DFT results

crystal & symmetry & case & method & remark & result & lab value \\
\hline
Al3Sn & I4/mmm & - & GGA-PBEsol & - & density 4.350 g cm⁻³; average nearest-neighbor distance 2.978 Å; lattice constant a 4.301 Å; length of lattice vector c 8.239 Å; Al-site bond length averaged over the 12 nearest neighbours 2.999 Å & - \\
Fe4N & Pm-3m, no. 221 & - & GGA-PBE & - & net magnetization 1.99 μ_B/atom & saturation moment per atom = 1.772 μB (powder, magnetization) \\
FeCoMnNi & Pmmm, no. 47 & [100] axis strained uniaxially by +1% & GGA-PBEsol & - & atomic volume 10.4 A^3/atom & - \\
Al5PAs2Sb2 & Cm, no. 8 & [001] axis strained uniaxially by -1.2% & r2SCAN meta-GGA & - & electron effective mass m* 0.36 m0 & - \\
CdHg3Se2Te2 & Pm & - & GGA-PBEsol & - & atomic volume 31.6 A^3/atom & - \\
Y3ScIn4B4N12 & P3m1, no. 156 & - & GGA-PBEsol & - & density 5.470 g cm⁻³; average nearest-neighbor distance 1.880 Å; lattice constant a 6.617 Å; length of lattice vector c 7.864 Å; B-site bond length averaged over the 6 nearest neighbours 1.867 Å & - \\
TiReGe & P-62m, no. 189 & [11-20] axis strained uniaxially by +1% & GGA-PBE & - & strain energy Es 1.150 meV atom⁻¹; uniaxial stress (tension positive) 2.444 GPa & - \\
Sb2SeTe2 & - & 2D sheet & WC & doubtful & ionization potential (IP) 4.89 eV & - \\
SrMgS2 & R-3m, no. 166 & - & PET-MAD-S 1.6 (machine-learned potential) & - & bulk modulus B0 63 GPa & - \\
Ta3V3GaGe & R3, no. 146 & pressurized to 20 GPa & MS2 & - & DOS within ~0.2 eV of EF 1.359 states/eV per atom & - \\
TlYS2 & R-3m, no. 166 & - & GGA-PBE & - & atomic volume 26.4 A^3/atom & - \\
In2PAs & P-4m2, no. 115 & - & PET-OMat-S (machine-learned potential) & - & ΔE relative to Cm 1.72 meV atom⁻¹ & - \\
InPS4 & I-4 & -1.5% biaxial strain in the (100) plane & GGA-PBEsol & - & strain energy Es 1.567 meV atom⁻¹; half-trace of the in-plane stress tensor (compression negative) -0.716 GPa & - \\
Cd3Al2SiO8 & Cm, no. 8 & - & SevenNet-0 (machine-learned potential) & - & atomic volume 11.6 A^3/atom & - \\
YNbO4 & P-4m2, no. 115 & - & GGA-PBEsol & doubtful & electron effective mass m* 0.60 m0 & - \\
Cu & Fm-3m, no. 225 & [111] axis strained uniaxially by +2.4% & GFN1-xTB (tight binding) & - & strain energy Es 0.701 meV atom⁻¹; uniaxial stress (tension positive) 1.036 GPa & - \\